{"compound": "As4Hf2Pd", "space_group": "P-4m2", "method": "DFT (PBEsol)", "cell volume per atom [Å³ per atom]": 18.2}
{"compound": "MnRu3", "space_group": "Pmmn", "system": "under biaxial strain of -2.4% in the (001) plane", "method": "DFT (PBEsol)", "cell volume per atom [Å³ per atom]": 12.2}
{"compound": "Ge4PSc8", "space_group": "R-3m", "system": "P = 5 GPa", "method": "MACE-MPA-0 (machine-learned potential)", "cell volume per atom [Å³ per atom]": 20.0}
{"compound": "AgAu2CuSn2", "space_group": "Immm", "system": "ε_[100] = +1%, uniaxial", "method": "DFT (r2SCAN)", "cell volume per atom [Å³ per atom]": 19.3}
{"compound": "tetraphosphorus triselenide", "space_group": "R-3m", "method": "rev-vdW-DF2", "remark": "doubtful: it relaxed to a cell whose proportions differ from the given one's by over 8%", "cell volume per atom [Å³ per atom]": 19.9}
{"compound": "LuO4Y", "space_group": "Cm", "method": "MACE-MPA-0 (machine-learned potential)", "cell volume per atom [Å³ per atom]": 12.7}
{"compound": "Ni2Ag2In5Bi", "space_group": "P3m1", "system": "at 2 GPa", "method": "PET-OMat-S (machine-learned potential)", "cell volume per atom [Å³ per atom]": 21.1}
{"compound": "tetragonal SrZrO3", "space_group": "I4/mcm", "system": "at 6 GPa", "method": "DFT-LDA", "cell volume per atom [Å³ per atom]": 13.0, "experiment": "SrZrO3 (Pnma) at ambient pressure: volume = 13.79 Å³/atom (diffraction)"}
{"compound": "Pt7Ta", "space_group": "I4/mmm", "method": "DFT (PBEsol)", "cell volume per atom [Å³ per atom]": 15.2}
{"compound": "HfSn4Ti5", "space_group": "P4/m", "method": "DFT (PBEsol)", "cell volume per atom [Å³ per atom]": 19.3}
{"compound": "Al4As4GaSb", "space_group": "Imm2", "method": "hybrid DFT (HSE06)", "cell volume per atom [Å³ per atom]": 24.0}
{"compound": "Cu2ZnPbTe4", "space_group": "Aem2", "method": "DFT (PBEsol)", "cell volume per atom [Å³ per atom]": 28.7}
{"compound": "BaIO6Rh", "space_group": "P312", "method": "MACE-MPA-0 (machine-learned potential)", "cell volume per atom [Å³ per atom]": 15.9}
{"compound": "Mn4IrRhSi2", "space_group": "P-4m2", "method": "DFT (PBEsol)", "cell volume per atom [Å³ per atom]": 11.9}
{"compound": "Ca2GeSe4", "space_group": "P21/m", "method": "PET-OMAD-S (machine-learned potential)", "cell volume per atom [Å³ per atom]": 25.1}
{"compound": "GeH3BrClF", "space_group": "Pnma", "method": "r2SCAN+D3(BJ)", "cell volume per atom [Å³ per atom]": 19.7}
{"compound": "SiSe2", "space_group": "P21/c", "method": "DFT-LDA", "cell volume per atom [Å³ per atom]": 25.4, "experiment": "SiSe2 (Ibam): volume = 28.25 Å³/atom (diffraction)"}
{"compound": "Hf2S2Se4Ta", "space_group": "P3m1", "system": "ε_[0001] = +0.8%, uniaxial", "method": "rev-vdW-DF2", "cell volume per atom [Å³ per atom]": 22.9}
{"compound": "GaPtV", "space_group": "Cmcm", "system": "ε_[010] = -3%, uniaxial", "method": "DFT (PBEsol)", "cell volume per atom [Å³ per atom]": 14.1}
{"compound": "CaGa4O7", "space_group": "C2/c", "system": "ε_[010] = +1%, uniaxial", "method": "PET-OMAD-S+D3(BJ) (machine-learned potential)", "cell volume per atom [Å³ per atom]": 13.3, "experiment": "unstrained CaGa4O7 (C2/c): volume = 13.36 Å³/atom (diffraction)"}
{"compound": "Cu5Ge", "space_group": "C2/m", "system": "under biaxial strain of -2.4% in the (100) plane", "method": "DFT (r2SCAN)", "cell volume per atom [Å³ per atom]": 11.8}
{"compound": "Sc2Ge2O7", "space_group": "C2/c", "method": "rigid-ion Morse (force field)", "remark": "doubtful", "cell volume per atom [Å³ per atom]": 12.6}
{"compound": "Al2MgO6Sn", "space_group": "P-3m1", "system": "P = 1.5 GPa", "method": "PET-OMat-S+D3(BJ) (machine-learned potential)", "cell volume per atom [Å³ per atom]": 11.2}
{"compound": "Ti6NiAs2", "space_group": "P-62m", "method": "hybrid DFT (HSE06)", "cell volume per atom [Å³ per atom]": 15.3}
{"compound": "CdMg3O7Zn3", "space_group": "R3m", "system": "under biaxial strain of +1.2% in the (0001) plane", "method": "DFT (PBEsol)", "cell volume per atom [Å³ per atom]": 12.6}
{"compound": "PtRhSi2Sr2", "space_group": "P-4m2", "method": "SevenNet-l3i5 (machine-learned potential)", "remark": "doubtful: it relaxed to a cell whose proportions differ from the given one's by over 8%", "cell volume per atom [Å³ per atom]": 25.3}
{"compound": "Ni7Pd2", "space_group": "P-31m", "method": "EAM (force field)", "cell volume per atom [Å³ per atom]": 11.9}
{"compound": "Cd2SSe", "space_group": "Pmmn", "method": "hybrid DFT (HSE06)", "cell volume per atom [Å³ per atom]": 21.7}
{"compound": "Au2Ga2Sr", "space_group": "P4/nmm", "system": "P = 4 GPa", "method": "DFT (PBEsol)", "cell volume per atom [Å³ per atom]": 20.0}
{"compound": "AsHMgRa", "space_group": "P3m1", "method": "DFT (PBEsol)", "cell volume per atom [Å³ per atom]": 23.0}
{"compound": "CuPo2Rb2", "space_group": "Ibam", "system": "under biaxial strain of +0.5% in the (001) plane", "method": "DFT (r2SCAN)", "cell volume per atom [Å³ per atom]": 40.6}
{"compound": "Hf5Mn3", "space_group": "P4/mmm", "method": "vdW-DF3-opt1", "cell volume per atom [Å³ per atom]": 16.8}